Calculated properties

We ran r2SCAN on CoAl (P213) (+3.6% biaxial strain in the (111) plane) and found that its density of states within about 0.2 eV of the Fermi level is 0.720 states/eV per atom.
When tetragonal RuNiAl2 (P4/mmm) is calculated with WC, the density of states within about 0.2 eV of the Fermi level is 0.358 states/eV per atom, the mean Fermi velocity is 5.240 10⁵ m/s, the shear modulus (Hill average) is 111.2 GPa, the Young's modulus (Hill average) is 280.9 GPa, the elastic constant C11 is 307.8 GPa and the elastic constant C12 is 144.7 GPa.
We ran PBE on rhombohedral K2Br3 (R-3c) (external pressure of 8 GPa) (remark: doubtful) and found that its density of states within about 0.2 eV of the Fermi level is 0.447 states/eV per atom.
We ran r2SCAN on CsCl-type LaHg (Pm-3m) and found that its density of states within about 0.2 eV of the Fermi level is 1.325 states/eV per atom, its mean Fermi velocity is 3.221 10⁵ m/s, its shear modulus (Hill average) is 16.45 GPa, its Young's modulus (Hill average) is 44.86 GPa, its elastic constant C11 is 67.64 GPa and its elastic constant C12 is 48.31 GPa.
We ran r²SCAN+D3(BJ) on trigonal ordered InP0.5Sb0.5 (P3m1) (remark: doubtful) and found that its density of states within about 0.2 eV of the Fermi level is 0.026 states/eV per atom.
As measured, unstrained Pb2FeTaO6 (alloy, R3m) has an ordered moment of 3.08 μB (for Fe, 10 K, neutron powder diffraction). When orthorhombic lead iron tantalate (Pb2FeTaO6) (Pmm2) (ε_biax = +2% in the (010) plane, all other strains zero) is calculated with PBEsol (remark: not the ground state), the density of states within about 0.2 eV of the Fermi level is 0.175 states/eV per atom, the spin polarisation near the Fermi level is -52.62 % and the largest spin moment on one atom is 3.632 μB.
When tetragonal ordered PdGe0.5Si0.5 (P4/mmm) (external pressure of 8 GPa) is calculated with PBE, the density of states within about 0.2 eV of the Fermi level is 0.419 states/eV per atom.
We ran PBEsol on tetragonal LiAuPbN2 (P-4m2) (in the LiAgPbN2 lattice) and found that its density of states within about 0.2 eV of the Fermi level is 0.293 states/eV per atom.